Compound	Space group	Case	experiment	Method	Volume [Å³ per atom]
W2TiVS8	No. 35	-	-	PET-OMAD-S (machine-learned potential)	17.9
ScInN2	R-3m	+2% biaxial strain in the (0001) plane	-	MACE-MPA-0 (machine-learned potential)	12.7
SnGe3Si2N8	No. 6	+2.4% biaxial strain parallel to (001)	-	r²SCAN	12.6
Sc2Ta2GaAs	No. 22	+1.6% biaxial strain parallel to (010)	-	PET-MAD-S 1.6 (machine-learned potential)	18.2
RuCuAl	F-43m	-	-	rSCAN	14.9
SnSiO4	Cmmm	-1.2% biaxial strain in the (010) plane	-	revTPSS	9.9
TaWN2	No. 25	Pmm2 site ordering, fraction of unlike pairs = 33%	-	GGA-PBEsol	10.3
In3AlSbN3	No. 25	-	-	GGA-PBE	18.5
Sr2HfTiO6	P4/m	-	-	GGA-PBE	13.1
Mg2CdPbO4	No. 99	-	-	rev-vdW-DF2	15.3
Cd3Zn5	Pmm2	at 3 GPa	-	GGA-PBEsol	16.1
NiO	No. 166	ε_[0001] = -2.4%, uniaxial	unstrained NiO (Fm-3m): volume 9.08 Å³/atom (diffraction)	MACE-MPA-0 (machine-learned potential)	9.5
ZrHfN2	No. 123	-	-	PET-OMat-S (machine-learned potential)	11.9
Ti3SiO8	No. 12	-	-	GGA-PBE	10.0
BaSrTi2O6	No. 123	-	-	SevenNet-0 (machine-learned potential)	12.7
defect chalcopyrite ZnIn2Se4	-	-	volume 26.60 Å³/atom (diffraction)	MACE-MPA-0 (machine-learned potential)	28.6
WN2	No. 194	ε_[0001] = -2.4%, uniaxial	unstrained WN2 (R-3m): volume 13.18 Å³/atom (diffraction)	PET-OMat-S (machine-learned potential)	9.6
Ni3AuCu2Sn2	No. 6	-2.4% biaxial strain parallel to (001)	-	GGA-PBEsol	13.8
CuInTe2	I-42d	-	volume 29.33 Å³/atom (diffraction)	MACE-MPA-0 (machine-learned potential)	31.3
CsGeI2Br	No. 47	+1% biaxial strain parallel to (001)	-	r²SCAN	39.9
TiS2	No. 164	-	volume 18.96 Å³/atom (diffraction)	DFT-LDA	17.3
β1-Ni3Si	-	-	-	r²SCAN	10.4
SnSi7	Pm	-1% biaxial strain in the (001) plane	-	GGA-PBEsol	21.3
Pb2HfTiO6	No. 25	+1.6% biaxial strain parallel to (001)	-	GGA-PBE	14.0